Simulation summary

When neutral antisite As on the P sublattice in As1 Ga2 P1 (P3m1, no. 156) (36-atom cell) is calculated with DFT (r2SCAN), the calculated widest gap in the density of states around E<sub>F</sub> is 1.159 eV and the calculated gap between the highest occupied and lowest unoccupied levels is 1.159 eV. Experiment gives undoped As1 Ga2 P1 (alloy, F-43m) a band gap of 2.0 eV (300 K).
We ran DFT (r2SCAN) on C4 Si3 Sn1 (P3m1, no. 156) and found that its calculated widest gap in the density of states around E<sub>F</sub> is 1.355 eV and its calculated gap between the highest occupied and lowest unoccupied levels is 1.355 eV.
We ran hybrid DFT (HSE06) on Cu2 Li2 Se1 Te1 (P4mm, no. 99) and found that its calculated widest gap in the density of states around E<sub>F</sub> is 1.790 eV and its calculated gap between the highest occupied and lowest unoccupied levels is 1.790 eV.
We ran hybrid DFT (HSE06) on Mo4S2Se5Te (P3m1) and found that its calculated widest gap in the density of states around E<sub>F</sub> is 0.634 eV and its calculated gap between the highest occupied and lowest unoccupied levels is 0.634 eV.
When F substituting for O (next to 2 Li and 1 Ta) in LiTaO3 (Cmcm) (8.33% F) is calculated with DFT-PBE, the calculated widest gap in the density of states around E<sub>F</sub> is 3.618 eV and the calculated gap between the highest occupied and lowest unoccupied levels is 0.095 eV. Measurements on undoped LiTaO3 (R3c) find a band gap of 4.71 eV (UV absorption edge).
We ran DFT-PBE on a neutral W-on-Se antisite in a sheet of WSe2 (36-atom cell) and found that its calculated widest gap in the density of states around E<sub>F</sub> is 0.778 eV and its calculated gap between the highest occupied and lowest unoccupied levels is 0.000 eV.
When the neutral Te vacancy in Ge4 S1 Se2 Te1 (Pm, no. 6) (32-atom cell) is calculated with PBE0@PBE, the calculated widest gap in the density of states around E<sub>F</sub> is 1.404 eV and the calculated gap between the highest occupied and lowest unoccupied levels is 1.404 eV.
When antiperovskite Na<sub>3</sub>OBr is calculated with PBE0, the calculated widest gap in the density of states around E<sub>F</sub> is 3.935 eV and the calculated gap between the highest occupied and lowest unoccupied levels is 3.935 eV.
We ran HSE06@PBE on a neutral S vacancy (site 1 of 2) in WSeS (P-3m1) (36-atom cell) and found that its calculated widest gap in the density of states around E<sub>F</sub> is 0.784 eV and its calculated gap between the highest occupied and lowest unoccupied levels is 0.784 eV. Experimentally, WSeS (P3m1) has an optical gap of 1.84 eV (film, 1 layer, photoluminescence band centre).
We ran RPBE+D3 on neutral antisite Cd on the Zn sublattice (site 2 of 2) in Cd1 Mg2 O4 Zn1 (Cm, no. 8) (32-atom cell) and found that its calculated widest gap in the density of states around E<sub>F</sub> is 1.364 eV and its calculated gap between the highest occupied and lowest unoccupied levels is 1.364 eV.
When a neutral Sc vacancy in ScAlN2 (P4/mmm) (32-atom cell) is calculated with hybrid DFT (HSE06), the calculated widest gap in the density of states around E<sub>F</sub> is 2.116 eV and the calculated gap between the highest occupied and lowest unoccupied levels is 0.000 eV.
We ran HSE03 on the neutral Zn vacancy in wurtzite ZnS (under -0.5% of biaxial strain in the (0001) plane, 36-atom cell) and found that its calculated widest gap in the density of states around E<sub>F</sub> is 2.781 eV, its calculated gap between the highest occupied and lowest unoccupied levels is 0.000 eV and its maximum local spin moment is 0.237 μ_B. Experimentally, undoped ZnS (2H, P63mc) has a band gap of 3.91 eV (2 K, gap at Gamma).
When a Zn atom occupying an In lattice site in Al3 Ga1 In2 N6 (P31m, no. 157) (1 in 6) is calculated with DFT-PBEsol, the calculated widest gap in the density of states around E<sub>F</sub> is 1.489 eV and the calculated gap between the highest occupied and lowest unoccupied levels is 0.000 eV.
We ran B3LYP on an As atom occupying a Se lattice site in Mg2 S1 Se1 (P-4m2, no. 115) (1 in 8) and found that its calculated widest gap in the density of states around E<sub>F</sub> is 2.555 eV, its calculated gap between the highest occupied and lowest unoccupied levels is 0.000 eV, its total spin magnetic moment of the cell is 1 μ_B and its maximum local spin moment is 0.327 μ_B.
When Mg1 O4 Zn3 (Pm, no. 6) is calculated with DFT (r2SCAN), the calculated widest gap in the density of states around E<sub>F</sub> is 1.825 eV and the calculated gap between the highest occupied and lowest unoccupied levels is 1.825 eV. Measurements on Mg1 O4 Zn3 (alloy, P63mc) find a band gap of 3.83 eV (film, optical absorption).
We ran SCAN on a neutral Ba vacancy in BaAg2SnSe4 (I222) (32-atom cell) and found that its calculated widest gap in the density of states around E<sub>F</sub> is 0.546 eV and its calculated gap between the highest occupied and lowest unoccupied levels is 0.000 eV. Experiment gives undoped BaAg2SnSe4 (orthorhombic, I222) a band gap of 1.42 eV.
When α-CsHF<sub>2</sub> is calculated with PBE0@PBE, the calculated widest gap in the density of states around E<sub>F</sub> is 9.521 eV and the calculated gap between the highest occupied and lowest unoccupied levels is 9.521 eV.
We ran DFT-PBEsol on Mg3CdZn2O6 (P3m1) and found that its calculated widest gap in the density of states around E<sub>F</sub> is 1.593 eV and its calculated gap between the highest occupied and lowest unoccupied levels is 1.593 eV.
We ran PBE0@PBE on a Lu atom occupying an Y lattice site in M'-YTaO<sub>4</sub> (P2/c, no. 13) (1 in 4) and found that its calculated widest gap in the density of states around E<sub>F</sub> is 6.763 eV and its calculated gap between the highest occupied and lowest unoccupied levels is 6.763 eV. As measured, undoped YTaO4 (P2/c) has a band gap of 5.1 eV (powder, absorption edge and luminescence excitation).
When a Sn atom occupying a Sb lattice site in Ga1 Sb1 (1 in 16) is calculated with DFT (r2SCAN), the calculated widest gap in the density of states around E<sub>F</sub> is 0.392 eV and the calculated gap between the highest occupied and lowest unoccupied levels is 0.000 eV. When undoped Ga1 Sb1 (F-43m) is measured, the band gap is 0.68 eV (300 K).
We ran HSE06@PBE on a neutral S vacancy in SnSSe (I41md) (24-atom cell) and found that its calculated widest gap in the density of states around E<sub>F</sub> is 0.742 eV and its calculated gap between the highest occupied and lowest unoccupied levels is 0.742 eV. Experiment gives SnSSe (alloy, P-3m1) a band gap of 1.59 eV (nanostructure, diffuse reflectance).
We ran DFT-PBE on an In atom occupying a Mg lattice site in Ge1 Mg1 N2 (R-3m, no. 166) (1 in 7) and found that its calculated widest gap in the density of states around E<sub>F</sub> is 1.659 eV and its calculated gap between the highest occupied and lowest unoccupied levels is 0.000 eV. Measurements on Ge1 Mg1 N2 (Pna21) find a band gap of 4.28 eV (film, optical transmittance).
We ran DFT (r2SCAN) on neutral antisite Si on the Ge sublattice (site 2 of 4) in Ge1 Si2 (P3m1, no. 156) (48-atom cell) and found that its calculated widest gap in the density of states around E<sub>F</sub> is 0.694 eV and its calculated gap between the highest occupied and lowest unoccupied levels is 0.694 eV.
We ran PBE+D3(BJ) on an O atom occupying a N lattice site (site 3 of 8) in Ge2 N4 Si1 (Pm, no. 6) (1 in 16) and found that its calculated widest gap in the density of states around E<sub>F</sub> is 2.128 eV and its calculated gap between the highest occupied and lowest unoccupied levels is 0.000 eV.
We ran DFT-PBE on Al4 Ga1 N6 Y1 (Cm, no. 8) and found that its calculated widest gap in the density of states around E<sub>F</sub> is 2.818 eV and its calculated gap between the highest occupied and lowest unoccupied levels is 2.818 eV.
We ran PBE0@PBE on wurtzite ZnTe (P6<sub>3</sub>mc, no. 186) and found that its calculated widest gap in the density of states around E<sub>F</sub> is 3.099 eV and its calculated gap between the highest occupied and lowest unoccupied levels is 3.099 eV. When ZnTe (P63mc) is measured, the band gap is 2.3 eV (nanostructure, micro-photoluminescence of single nanowires at room temperature).
We ran mBJ on neutral antisite Mo on the W sublattice in Mo1 O6 W1 (P4/n, no. 85) (32-atom cell) and found that its calculated widest gap in the density of states around E<sub>F</sub> is 1.363 eV and its calculated gap between the highest occupied and lowest unoccupied levels is 1.363 eV.
When ZrSiC2 (P3m1) is calculated with HSEsol, the calculated widest gap in the density of states around E<sub>F</sub> is 0.951 eV and the calculated gap between the highest occupied and lowest unoccupied levels is 0.951 eV.
We ran HSE06@PBE on the neutral C vacancy (site 8 of 8) in C8 Si7 Sn1 (Cm, no. 8) (32-atom cell) and found that its calculated widest gap in the density of states around E<sub>F</sub> is 0.504 eV.
When Cd3HgZn4Se8 (R3m) is calculated with HSE06+D3(BJ)-ATM, the calculated widest gap in the density of states around E<sub>F</sub> is 1.335 eV and the calculated gap between the highest occupied and lowest unoccupied levels is 1.335 eV.
We ran DFT (r2SCAN) on an Al atom occupying a Ge lattice site (4-fold site) in Ge2 Hf2 Ni1 Pt1 (R3m, no. 160) (1 in 8) and found that its calculated widest gap in the density of states around E<sub>F</sub> is 0.805 eV and its calculated gap between the highest occupied and lowest unoccupied levels is 0.000 eV.
When a neutral Hf vacancy in HfGeO4 (I41/a) (24-atom cell) is calculated with HSE06@PBE, the calculated widest gap in the density of states around E<sub>F</sub> is 5.673 eV and the calculated gap between the highest occupied and lowest unoccupied levels is 5.673 eV.